First-principles data

trigonal C12 Cs1 Hf16 Sb8 [P$\bar{3}$m1, No. 164] by r2SCAN+rVV10 => density 9.38 g/cm³, energy above competing phases -11 meV/atom, cohesive energy 6.95 eV/atom, states at Fermi level 0.19 per eV per atom
cubic Fe3 Si1 [Pm$\bar{3}$m, No. 221] by r²SCAN => shear modulus 79 GPa, Young's modulus 206 GPa [expt.: Fe3 Si1 (Fm-3m): shear modulus = 88 GPa (experimental value quoted from Rausch and Kayser), Young's modulus = 200 GPa (polycrystal, 293 K, flexural resonance)]